DFT results

Compound	Space group	Theory	Average volume per atom [Å3/atom]	lab value
ZnHgGe2As4	No. 82	r2SCAN+rVV10	23.6	-
SbC2N2H5F6	P21/c	r2SCAN+rVV10	10.6	volume 11.39 Å³/atom (143 K, diffraction)
PtOsTa6	No. 200	r²SCAN	17.1	-
Pd32Fe31Ti	No. 139	r²SCAN	13.7	-